ZnTiN2 (P3m1) by HSE06 → calculated smallest valence-to-conduction band separation at the same k-point 2.49 eV
Ag3AuTe2 (I4132) by HSE06 → calculated smallest valence-to-conduction band separation at the same k-point 0.59 eV; vs measured: band gap = 0.58 eV (cubic petzite, powder, 300 K, UV-Vis-NIR diffuse reflectance)
YGeRuO6 (P312) by HSE06 → calculated smallest valence-to-conduction band separation at the same k-point 2.71 eV
Zr2PON (Pnma) by r2SCAN+rVV10 → calculated smallest valence-to-conduction band separation at the same k-point 0.60 eV
La2PdSiO6 (I4mm) by r2SCAN → calculated smallest valence-to-conduction band separation at the same k-point 1.49 eV
LiCd2GaTe4 (I-42m) by HSE06 → calculated smallest valence-to-conduction band separation at the same k-point 2.17 eV
alpha-quartz SiO2 (P3221) by HSE06 → calculated smallest valence-to-conduction band separation at the same k-point 8.08 eV; vs measured: SiO2 (P42/mnm): optical gap = 8.75 eV (single crystal, 290 K, optical absorption threshold)
FeSc3O6 (Ia-3) by HSE06 → calculated smallest valence-to-conduction band separation at the same k-point 3.86 eV, ρ 4.14 g/cm^3
Rb3TlAt4 (R-3m) by HSE06 → calculated smallest valence-to-conduction band separation at the same k-point 3.46 eV
RuO3 (P21) by HSE06+D3 → calculated smallest valence-to-conduction band separation at the same k-point 1.75 eV, ρ 4.41 g/cm^3
KCaGd2Y3O5Cl6 (Cm) by r2SCAN → calculated smallest valence-to-conduction band separation at the same k-point 0.69 eV
LaAgSb2O5 (P4/mbm) by r2SCAN+rVV10 → calculated smallest valence-to-conduction band separation at the same k-point 0.32 eV